First-principles data

α-NaS [P-62m] by PET-OMat-S (machine-learned potential) => mean atomic volume 22.9 Å³ per atom; vs expt.: NaS (R-3m): volume = 26.23 Å³/atom (diffraction)
ordered Sn0.25Si0.25Ge0.5 [P3m1] by DFT (PBEsol) => mean atomic volume 24.8 Å³ per atom
LiZnSb [P63mc] by DFT (LDA) => mean atomic volume 19.0 Å³ per atom
ZrSn3S8 [P-3m1] by r2SCAN+D3(BJ) => mean atomic volume 23.0 Å³ per atom
Zn6S5Se [P-4m2] by DFT (LDA) => mean atomic volume 19.2 Å³ per atom
KZnF3 fluoroperovskite by DFT (PBEsol) => mean atomic volume 13.2 Å³ per atom; vs expt.: volume = 13.29 Å³/atom (diffraction)
B2 RuTi [Pm-3m] by DFT (PBE) => mean atomic volume 14.6 Å³ per atom; vs expt.: volume = 14.42 Å³/atom (diffraction)
La3YO6 [P3m1] by SevenNet-0+D3(BJ) (machine-learned potential) => mean atomic volume 15.6 Å³ per atom
MoSeS [C2/m] by r2SCAN+D3(BJ) => mean atomic volume 19.2 Å³ per atom
ordered Zr0.25Ti0.75O2 [Pm] by DFT (LDA) => mean atomic volume 17.1 Å³ per atom
LaIrSi3 [I4mm] by PET-OMat-S (machine-learned potential) => mean atomic volume 18.3 Å³ per atom; vs expt.: volume = 17.99 Å³/atom (diffraction)
zinc-blende GaP [F-43m] by DFT (r2SCAN) => mean atomic volume 20.6 Å³ per atom; vs expt.: volume = 20.24 Å³/atom (diffraction)
ordered Ta0.5Nb0.5N [Imm2] by DFT (LDA) => mean atomic volume 10.4 Å³ per atom
ordered PbS0.8Se0.2 [Immm] by DFT (PBEsol) => mean atomic volume 26.2 Å³ per atom
Mo3WSi8 [Immm] by CHGNet 0.3.0 (machine-learned potential) => mean atomic volume 13.6 Å³ per atom
CaGa2 [P63/mmc] by DFT (PBE) => mean atomic volume 21.8 Å³ per atom